Simulation summary

Compound & Symmetry & System & Functional & Remark & Result & observed \\
\hline
HgZnSe2 & P3m1 & +0.8% biaxial strain in the (0001) plane & Stillinger-Weber (force field) & - & V/N 26 Å^3/atom & - \\
tetragonal Li5TiNAs2 & P4/mmm & - & MACE-MPA-0 (machine-learned potential) & - & frequency of the lowest Γ-point optical mode (negative values denote imaginary frequencies) -284.5 cm-1 & - \\
4H-SiC & P63mc & +1% biaxial strain in the (0001) plane & DFT (PBE) & - & frequency of the lowest Γ-point optical mode (negative values denote imaginary frequencies) 190.9 cm-1 & - \\
anti-NiAs-type NbN & - & - & DFT (PBEsol) & - & elastic modulus C13 163.9 GPa; elastic modulus C33 809.7 GPa; elastic modulus C44 276.3 GPa; νH 0.258; polycrystalline longitudinal sound velocity 8.382 km s⁻¹; polycrystalline shear wave velocity 4.787 km s⁻¹ & NbN (hexagonal epsilon-NbN, P63/mmc): Poisson's ratio 0.272 (ceramic, 300 K, ultrasonic interferometry), longitudinal speed of sound 8.77 km/s (ceramic, 300 K, ultrasonic interferometry), transverse speed of sound 4.91 km/s (ceramic, 300 K, ultrasonic interferometry) \\
aluminum arsenide AlAs & - & +4.5% shear strain between [001] and [110] & mBJ & - & calculated E_gap 2.0 eV & unstrained AlAs (sphalerite, F-43m): band gap 2.23 eV (298 K) \\
Ruddlesden–Popper Li2SrNb2O7 & I4/mmm & +1.5% uniaxial strain along [001] & DFT-LDA & - & harmonic mean of the directional hole effective masses 1.691 m₀ & - \\
SnSiO4 & P-3m1 & - & SevenNet-0 (machine-learned potential) & - & elastic modulus C44 17.50 GPa & - \\
Sb3GaSe4Te2 & - & atomically thin sheet, +1% biaxial strain in its plane & DFT (PBE) & doubtful & ionisation energy 5.1 eV & - \\